Calculated properties

compound & symmetry & system & functional & result & measured \\
\hline
FeO & Fm-3m & - & DFT-PBE & a-axis lattice constant 4.309 Å; crystal density 5.963 g/cm³; mean nearest-neighbor separation 2.155 Å; avg. distance from Fe to its 6 NNs 2.155 Å & a = 4.31 Å (fcc), density = 5.6 g/cm³ (293 K) \\
Cs5RbCl6 & P-3m1 & I substituting for Cl (site 3 of 3), 1 in 18 & DFT-PBEsol & a-axis lattice constant 4.862 Å; c-axis lattice parameter 23.86 Å; average distance from the dopant site to its 6 nearest neighbors 3.665 Å; relative change in mean atomic volume 1.842 % & - \\
VMoN$_{2}$ & P$\bar{3}$m1 & - & DFT-PBE & a-axis lattice constant 5.621 Å; c-axis lattice parameter 5.502 Å & - \\
AlBN$_{2}$ & P3m1 & magnesium dopant on an aluminum site (site 1 of 2), biaxially strained by -2% in the ordered crystal's own (0001) plane, 1 out of 8 & DFT-PBEsol & a-axis lattice constant 2.785 Å; c-axis lattice parameter 9.527 Å; average distance from the dopant site to its 4 nearest neighbors 1.921 Å; relative change in mean atomic volume 1.244 % & - \\
PbSn3O4 & - & Sb substituting for Pb in a sheet, 1 in 4 & DFT-PBEsol & a-axis lattice constant 5.411 Å; thickness d from the bottommost to the topmost atom 2.612 Å; average distance from the dopant site to its 4 nearest neighbors 2.090 Å; change in the in-plane area per atom 0.262 % & - \\
Ga$_{3}$AlP$_{3}$As & Cm & - & DFT-PBE & a-axis lattice constant 13.05 Å; b 3.935 Å; c-axis lattice parameter 6.812 Å; crystal density 3.897 g/cm³; mean nearest-neighbor separation 2.391 Å; β (conventional cell) 100.0 deg & - \\
BaZnSbF & P4/nmm & - & DFT-r2SCAN & a-axis lattice constant 4.479 Å; c-axis lattice parameter 9.621 Å & a = 4.436 Å (295 K, powder XRD) \\
GaAlNP & R3m & Sn substituting for Ga, 1 in 7 & DFT-PBE & a-axis lattice constant 3.598 Å; c-axis lattice parameter 17.53 Å; average distance from the dopant site to its 4 nearest neighbors 2.344 Å; relative change in mean atomic volume 2.687 % & - \\
GaAl$_{2}$P$_{3}$ & P3m1 & germanium dopant on a gallium site, dopant: Ge, 25% & DFT-PBEsol & a-axis lattice constant 3.870 Å; c-axis lattice parameter 9.425 Å; average distance from the dopant site to its 4 nearest neighbors 2.387 Å; relative change in mean atomic volume 0.100 % & - \\
α-Ge$_{3}$N$_{4}$ & - & oxygen dopant on a nitrogen site (site 4 of 4), 1/16 substitution & DFT-PBE & a-axis lattice constant 8.345 Å; c-axis lattice parameter 6.067 Å; average distance from the dopant site to its 3 nearest neighbors 1.945 Å; relative change in mean atomic volume 2.282 % & - \\
hematite (Fe$_{2}$O$_{3}$) & - & - & DFT-r2SCAN & a-axis lattice constant 5.093 Å; c-axis lattice parameter 13.77 Å & a = 5.035 Å (α, corundum, 298 K) \\
Hf$_{2}$Ti$_{3}$N$_{5}$ & R$\bar{3}$m & carbon dopant on a nitrogen site (next to 3 Hf and 3 Ti), dopant: C, 6.67% & DFT-PBE & a-axis lattice constant 3.104 Å; c-axis lattice parameter 37.81 Å; average distance from the dopant site to its 6 nearest neighbors 2.170 Å; relative change in mean atomic volume 0.539 % & - \\
MgZnO$_{2}$ & P3m1 & nitrogen dopant on an oxygen site (site 1 of 8), dopant: N, 12.5% & DFT-PBE & a-axis lattice constant 3.283 Å; c-axis lattice parameter 21.04 Å; average distance from the dopant site to its 4 nearest neighbors 2.027 Å; relative change in mean atomic volume 0.108 % & - \\
SiH & P$\bar{3}$m1 & - & r2SCAN+D3(BJ) & a-axis lattice constant 3.862 Å; c-axis lattice parameter 4.933 Å & a = 3.83, c = 5.4 Å (diffraction) \\
SnGe & R-3m & P substituting for Ge, 12.5% P & DFT-PBEsol & a-axis lattice constant 4.323 Å; c-axis lattice parameter 21.21 Å; average distance from the dopant site to its 4 nearest neighbors 2.599 Å; relative change in mean atomic volume 0.115 % & - \\
ZrHfN$_{2}$ & P$\bar{6}$m2 & - & DFT-PBEsol & a-axis lattice constant 3.142 Å; c-axis lattice parameter 5.414 Å; crystal density 10.68 g/cm³; mean nearest-neighbor separation 2.257 Å; avg. distance from Hf to its 6 NNs 2.250 Å & - \\